Calculations on Cs2LiLaCl6 (No. 123) with r²SCAN0 yield a computed lowest direct band-gap energy E_dir of 5.985 eV.
Calculations on MgZnHf2O6 (No. 146) with HSE06@PBE yield a computed lowest direct band-gap energy E_dir of 6.411 eV.
With HSE06 hybrid DFT, we obtain for Al2NP (P3m1) (+1% biaxial strain in the (0001) plane) a computed lowest direct band-gap energy E_dir of 0.290 eV.
Calculations on matlockite (PbFCl) (P4/nmm) (at 2 GPa) with HSE06@PBE yield a computed lowest direct band-gap energy E_dir of 4.521 eV. As measured, PbFCl (P4/nmm) at ambient pressure has a band gap of 5.2 eV (single crystal, reflection spectroscopy).
With DFT (PBE), we obtain for an atomically thin sheet of WSSe (strained +0.8% along both in-plane axes) a computed lowest direct band-gap energy E_dir of 1.603 eV.
With PBE0@PBE, we obtain for SnGe2SiO8 (No. 12) (biaxially strained by -3% in the (001) plane) a computed lowest direct band-gap energy E_dir of 5.501 eV.
Calculations on GaAl3N4 (No. 156) (biaxially strained by -1.5% in the (0001) plane) with PBE+D3(BJ) yield a computed lowest direct band-gap energy E_dir of 3.559 eV. In the lab, Al0.75Ga0.25N (alloy, wurtzite, P63mc) shows a band gap of 5.25 eV (film, 300 K, deep-UV photoluminescence).
Calculations on GaAlN2 (No. 156) with DFT (PBE) yield a computed lowest direct band-gap energy E_dir of 2.696 eV.
Calculations on CoNbO2S2 (No. 6) (at 8 GPa) with DFT (PBEsol) yield a computed lowest direct band-gap energy E_dir of 0.577 eV.
Calculations on CdScInO4 (No. 160) (-1.5% axial strain in the [0001] direction) with PBE0 yield a computed lowest direct band-gap energy E_dir of 3.341 eV.
Calculations on cinnabar (HgS) (P3221) (-3% biaxial strain in the (0001) plane) with HSE06 hybrid DFT yield a computed lowest direct band-gap energy E_dir of 1.802 eV. In the lab, unstrained HgS (red HgS, P3121) shows a band gap of 2.1 eV.
With B3LYP, we obtain for Zn2SiGeN4 (No. 7) a computed lowest direct band-gap energy E_dir of 4.679 eV.
With HSE06@PBE, we obtain for Pb2SeTe (No. 156) a computed lowest direct band-gap energy E_dir of 1.482 eV. As measured, PbSe0.5Te0.5 (alloy, Fm-3m) has a band gap of 0.3 eV (300 K, optical gap).
With HSE06@PBE, we obtain for SnSiO4 (No. 4) a computed lowest direct band-gap energy E_dir of 4.810 eV.
With DFT (PBEsol), we obtain for Sc3AlN4 (Pmmm) a computed lowest direct band-gap energy E_dir of 0.197 eV.
Calculations on cubic SnO2 (No. 205) (at 2 GPa) with HSE06@PBE yield a computed lowest direct band-gap energy E_dir of 2.318 eV. As measured, SnO2 (P42/mnm) at ambient pressure has a band gap of 3.6 eV (300 K, optical).